Computed values

When wurtzite GaP (P63mc) is calculated with LDA, the bulk modulus B is 90 GPa. Measurements on GaP (zinc blende, F-43m) find a bulk modulus of 87.5 GPa (single crystal, single-crystal XRD in diamond anvil cell).
We ran PBEsol on Bi4Se3 (R-3m) and found that its bulk modulus B is 43 GPa.
When cubic LaCa<sub>2</sub> (#227) is calculated with PET-OMAD-S (machine-learned potential), the bulk modulus B is 46 GPa.
We ran PET-MAD-S 1.6 (machine-learned potential) on monoclinic Ta<sub>2</sub>Br (#12) and found that its bulk modulus B is 135 GPa.
When AgCuAl2 (Pmm2) is calculated with PET-MAD-S 1.6 (machine-learned potential), the bulk modulus B is 99 GPa.
We ran MACE-MPA-0 (machine-learned potential) on monoclinic CoHfSiGe (#6) and found that its bulk modulus B is 102 GPa.
We ran SevenNet-0 (machine-learned potential) on FePtAuNi (Pmmm) (remark: not the ground state) and found that its bulk modulus B is 183 GPa.
When ZrTaGe2 (Pmmm) is calculated with PET-OMAD-S (machine-learned potential), the bulk modulus B is 142 GPa.
We ran PW91 on tetragonal Sn<sub>2</sub>SSe (#123) (lattice parameters set to Cd<sub>2</sub>SSe values) and found that its bulk modulus B is 108 GPa.
When orthorhombic NiFeMn (#44) is calculated with MEAM (force field), the bulk modulus B is 164 GPa.
When tetragonal WTiTe<sub>8</sub> (#89) is calculated with MACE-MPA-0 (machine-learned potential), the bulk modulus B is 37 GPa.
When orthorhombic Al<sub>3</sub>CdPd<sub>2</sub> (#42) is calculated with PET-OMat-S (machine-learned potential), the bulk modulus B is 87 GPa.
When AgGaSTe (R3m) is calculated with PET-MAD-S 1.6+D3(BJ) (machine-learned potential), the bulk modulus B is 48 GPa.
When MgBe2As2 (P-3m1) is calculated with LDA, the bulk modulus B is 85 GPa.
When L12 PdNi<sub>3</sub> is calculated with PBEsol, the bulk modulus B is 219 GPa.
When monoclinic B<sub>3</sub>N<sub>2</sub>As (#8) is calculated with rev-vdW-DF2, the bulk modulus B is 139 GPa.